Formula & Symmetry & System & Method & Remark & Result & expt. \\
\hline
MgLaPd2Ge & I-4m2 & - & TM & - & density of states within about 0.2 eV of the Fermi level 0.648 states/eV per atom & - \\
cubic CZr2 & Fd-3m & - & PET-MAD-S 1.6 (machine-learned potential) & - & energy of formation -0.74 eV/atom & - \\
monoclinic Mo3S3Se2Te & Cm & under biaxial strain of +1.5% in the (001) plane, other dimensions fixed & MACE-MPA-0+D3(BJ) (machine-learned potential) & - & lowest optical phonon at the zone centre (negative if imaginary) 89.83 cm⁻¹ & - \\
monoclinic As6GeSn5 & Cm & - & PBEsol+D3(BJ) & doubtful: it includes the strain energy of another functional's geometry & energy of formation -0.01 eV/atom & - \\
AlB2-type ZrB2 & P6/mmm & - & r2SCAN & - & energy of formation -1.07 eV/atom & formation enthalpy = -322.59 kJ/mol, or -1.1145 eV/atom (298 K) \\
hexagonal ordered In0.5Ga0.5S0.5Se0.5 & P63mc & - & HSE06+D3 & - & theoretical smallest direct gap 1.653 eV & - \\
triclinic Mg2O7V2 & P-1 & (010) biaxial strain, ε = -1% & PET-MAD-S 1.6 (machine-learned potential) & - & volume 12.0 Å³/atom & unstrained Mg2O7V2 (P-1): volume = 12.13 Å³/atom (diffraction) \\
trigonal HfNSc & P3m1 & - & HSE06 & - & energy of formation -1.29 eV/atom & - \\